Computed values

high quartz (silicon dioxide), under an applied pressure of 5 GPa by HSE06@PBE -> calculated energy band gap 7.52 eV; vs measured: SiO2 (phase not stated) at ambient pressure: band gap 9.0 eV (300 K)
tetragonal HfSi4C5 (I-4m2) by PBE (remark: without LO-TO splitting) -> highest Γ-point phonon frequency 859 cm-1
PdTa2S4Se2, 2D sheet by PBE -> density of states within about 0.2 eV of the Fermi energy 0.134 states/eV per atom
orthorhombic zirconium diselenide (ZrSe2) (Pca21) by PBEsol -> formation energy from the elements -1.24 eV/atom
orthorhombic ordered CsPbCl1.5I1.5 (Pmm2) by PBE+rVV10L -> calculated energy band gap 1.88 eV
trigonal ordered Ge0.5Si0.5C (P3m1), P3m1 site ordering, fraction of unlike pairs = 38% by LAK (remark: doubtful: it includes the strain energy of another functional's geometry) -> formation energy from the elements 0.07 eV/atom
perovskite-type YRh3B (Pm-3m) by SCAN -> volume 14.5 Å³ per atom; vs measured: volume 14.44 Å³/atom (diffraction)
cubic spinel zinc indate by PBE -> volume 13.2 Å³ per atom
trigonal Au2PdIn (P3m1) by SevenNet-l3i5 (machine-learned potential) -> G_VRH 17.43 GPa, modulus of elasticity (Hill average) 49.28 GPa, elastic stiffness constant C11 94.95 GPa, elastic stiffness constant C12 79.93 GPa, elastic stiffness constant C13 100.3 GPa, elastic stiffness constant C33 198.3 GPa
orthorhombic tin(II) sulfide (SnS) (Pnma) by SevenNet-0 (machine-learned potential) -> volume 25.7 Å³ per atom; vs measured: volume 24.19 Å³/atom (diffraction)
tetragonal TiNbCN (P4/mmm) by PBE -> formation energy from the elements -1.12 eV/atom
scheelite-type yttrium chromate(V), (001) plane strained biaxially by +1% by PBE -> calculated energy band gap 0.00 eV
tetragonal Mg4CBr4 (I4/mmm), under an applied pressure of 1.5 GPa by r2SCAN (remark: doubtful) -> direction-averaged hole mass mh (harmonic mean) 0.533 mₑ
rhombohedral NbSSe (R3m) by optB88-vdW -> density of states within about 0.2 eV of the Fermi energy 0.967 states/eV per atom, average band velocity magnitude at EF 2.073 10⁵ m/s, G_VRH 25.03 GPa, modulus of elasticity (Hill average) 63.98 GPa, elastic stiffness constant C11 154.5 GPa, elastic stiffness constant C12 53.19 GPa
rock-salt ErSb (Fm-3m), +2% biaxial strain in the (111) plane, other dimensions held by PBE -> average nearest-neighbour interatomic distance 3.164 Å, minimum first-shell distance around Sb 3.164 Å, largest Sb–ligand distance in the first coordination shell 3.164 Å
tetragonal NbWO5 (I4mm) by PBE (remark: doubtful: it includes the strain energy of another functional's geometry) -> formation energy from the elements -2.26 eV/atom